Calculated properties

PBEsol run on Al3NPAs (space group P3m1), uniaxially strained by -1.2% along [0001] finished: lattice constant a = 3.665 Å, lattice constant c = 8.984 Å, density = 3.191 g/cm³, mean transverse strain = 0.313 %
HSE06@PBE run on NaO4I (space group I41/a), uniaxially strained by +1.2% along [110] finished: theoretical band gap = 4.0 eV
PBEsol run on ordered Ge0.5SiSn0.5C (space group Imm2), at 9 gigapascals finished: theoretical band gap = 0.0 eV
PBEsol run on SiMoN2 (space group P4/mmm) finished: density of states within about 0.2 eV of the Fermi level = 0.563 states/eV per atom, mean Fermi velocity = 5.971 10⁵ m/s
SevenNet-0 (machine-learned potential) run on Sc4LiPb (space group P-6m2) finished: bulk modulus = 55 GPa
PBE run on MgCa (space group Imma) finished: density of states within about 0.4 eV of the Fermi level = 0.900 states/eV per atom, energy relative to the R-3m order = -39.95 meV/atom
PET-MAD-S 1.6 (machine-learned potential) run on wurtzite InSb (space group P63mc), started as wurtzite finished: volume = 35 Å³ per atom; vs experiment: InSb (F-43m): volume = 34.12 Å³/atom (diffraction)
PBE+D3(BJ) run on ordered HfPtS0.5Se3.5 (space group P3m1), +1.5% biaxial strain parallel to (0001) finished: density of states within about 0.4 eV of the Fermi level = 0.155 states/eV per atom, energy relative to the unstrained cell = 4.788 meV/atom, mean in-plane stress, positive in tension = 2.310 GPa
r2SCAN run on ordered In0.6Ga0.4P0.4As0.6 (space group R3m), at 2 gigapascals finished: volume = 24 Å³ per atom
r2SCAN run on ordered Ga1.5Al0.5O3 (space group R3) finished: formation energy = -2.4 eV per atom
PBE run on spinel Ga2MgO4 finished: hole mass (harmonic mean over directions) = 1.486 m_e
LDA run on 1T-TiSe2 (space group P-3m1) finished: volume = 20 Å³ per atom; vs experiment: volume = 21.80 Å³/atom (diffraction)
WC run on NbTiSr2O6 (space group P4/mmm), +0.8% biaxial strain parallel to (100) finished: theoretical band gap = 0.0 eV
PET-OMAD-S (machine-learned potential) run on Cd4KP3 (space group R-3m), -3% biaxial strain parallel to (0001) (remark: without LO-TO splitting) finished: highest zone-center phonon = 298 cm⁻¹
PBEsol run on Ag2AuTi (space group P4/mmm) finished: volume = 17 Å³ per atom
r2SCAN run on WAs2 (space group C2/m), -0.8% biaxial strain parallel to (010) finished: density of states within about 0.2 eV of the Fermi level = 0.377 states/eV per atom